First-principles data

| formula | symmetry | system | theory | remark | result | experimental value |
|---|---|---|---|---|---|---|
| Al₂GaO₆Sc | R3 | - | GGA-PBEsol | - | density 4.636 g/cm³; mean distance to the nearest neighbour 1.899 Å; lattice constant a 4.979 Å; lattice constant c 13.24 Å; mean distance from the Ga site to its 6 nearest neighbours 2.013 Å | - |
| delta′-NNb | P6₃/mmc | -0.8% (0001) biaxial strain | GGA-PBE | - | volume 10.6 Å³ per atom | unstrained NNb (P63/mmc): volume = 10.55 Å³/atom (diffraction) |
| hexagonal K₃Sb | - | - | GGA-PBEsol | without LO-TO splitting | highest zone-center phonon frequency 132 cm⁻¹ | - |
| In2GaP3 | P3m1 | - | GGA-PBEsol | - | lattice constant a 4.053 Å; lattice constant c 9.962 Å; density 4.598 g/cm³; mean distance to the nearest neighbour 2.447 Å | - |
| Cl₂MoP₂Re | P6̄m2 | pressure: 2 GPa | PBE+D3(BJ) | - | density of states within about 0.2 eV of the Fermi level 0.816 states/eV per atom | - |
| ordered Al₁.₅In₀.₅O₃ | R3 | - | GGA-PBEsol | - | volume 9.5 Å³ per atom | - |
| wurtzite GaSb | - | - | GGA-PBE | - | volume 30.0 Å³ per atom | - |
| Cu₂S₃Sn | Cc | -0.8% uniaxial strain parallel to [010] | GGA-PBE | - | calculated band gap 0.00 eV | - |
| TiNbCo4 | R-3m | +1.5% shear strain between [1-100] and [0001] | r²SCAN | - | mean distance to the nearest neighbour 2.434 Å; shortest distance from Nb to its first shell of neighbours 2.685 Å; longest distance from Nb to its first shell of neighbours 2.954 Å | - |
| zinc-blende BP | - | - | r²SCAN+D3(BJ) | - | volume 11.5 Å³ per atom | volume = 11.77 Å³/atom (diffraction) |
| wurtzite InAs | P63mc | - | LDA | without LO-TO splitting | highest zone-center phonon frequency 220 cm⁻¹ | InAs (P63mc): highest zone-centre phonon = 217.2 cm⁻¹ (nanostructure, 78 K, Raman scattering) |
| ordered Ge₀.₃₇₅Sn₀.₃₇₅Si₀.₂₅ | Cm | pressure: 1.5 GPa | vdW-DF2 | - | density of states at the Fermi level 0.060 states/eV per atom | - |